DFT results

Formula; Space group; System; Functional; Bulk modulus [GPa]; experiment
orthorhombic AgCdPO4; #63; -; MACE-MPA-0+D3(BJ) (machine-learned potential); 105; -
rock salt tantalum monocarbide; -; -; rVV10; 311; bulk modulus = 283 GPa (rock salt, single crystal, from measured single-crystal elastic constants)
monoclinic InAg7O4 (indium silver oxide); #10; -; SevenNet-l3i5 (machine-learned potential); 38; -
tetragonal Cu2NiPbS4 (copper nickel lead sulfide); #82; -; GGA-PBEsol; 78; -
cubic perovskite SRO; -; -; PET-OMat-S (machine-learned potential); 150; SrRuO3 (Pnma): bulk modulus = 171.5 GPa (polycrystal, speeds of sound)
β′-AgZn; Pm-3m; -; GGA-PBE; 92; -
trigonal TaSiC2; #156; -; PET-OMAD-S (machine-learned potential); 209; -
cubic ordered In0.75Ga0.25As; #215; -; PET-OMat-S (machine-learned potential); 51; -
GaIn3N4; P-43m; -; SevenNet-l3i5 (machine-learned potential); 138; -
cubic perovskite MoCaO3; -; -; GGA-PBE; 187; -
monoclinic Ta2W3CrC6 (tantalum tungsten chromium carbide); #8; -; PET-OMat-S (machine-learned potential); 336; -
orthorhombic ordered SrCuSi0.5Ge0.5; #25; -; PET-OMat-S (machine-learned potential); 50; -
InTe; P63/mmc; -; DFT-LDA; 24; InTe (I4/mcm): bulk modulus = 28.7 GPa (high-pressure diffraction)
trigonal Ga3PAs2; #156; on the lattice of In3PAs2; GFN1-xTB (tight binding); 27; -
orthorhombic ordered Hg0.5Zn0.5S0.5Se0.5; #25; on the lattice of CdZnSSe; GGA-PBE; 58; -
hexagonal gallium(III) phosphide; #194; at 1.5 GPa; GFN1-xTB (tight binding); 40; GaP (F-43m) at ambient pressure: bulk modulus = 89.3 GPa
cubic Yb3SnO (ytterbium tin oxide); #221; on the lattice of Sr3SnO; GGA-PBEsol; 16; -
orthorhombic Sc2InYN4 (scandium indium yttrium nitride); #65; -; PET-OMat-S (machine-learned potential); 168; -
SrHfSe3; Pm-3m; -; MACE-MPA-0 (machine-learned potential); 64; -
cubic tantalum metal; #229; -; MACE-MPA-0 (machine-learned potential); 203; bulk modulus = 200 GPa (300 K)
face-centered cubic copper; -; -; GGA-PBE; 144; bulk modulus = 137.3 GPa (fcc, 300 K, resonant ultrasound spectroscopy)
rhombohedral La2NiZnS6 (lanthanum nickel zinc sulfide); #148; -; PET-OMAD-S (machine-learned potential); 76; -
rhombohedral ordered Cd0.2Mg0.8Se0.2Te0.8; #166; -; MACE-MPA-0 (machine-learned potential); 44; -
trigonal intermetallic Co2Ni2Cu4Al7; #156; -; MACE-MPA-0 (machine-learned potential); 121; -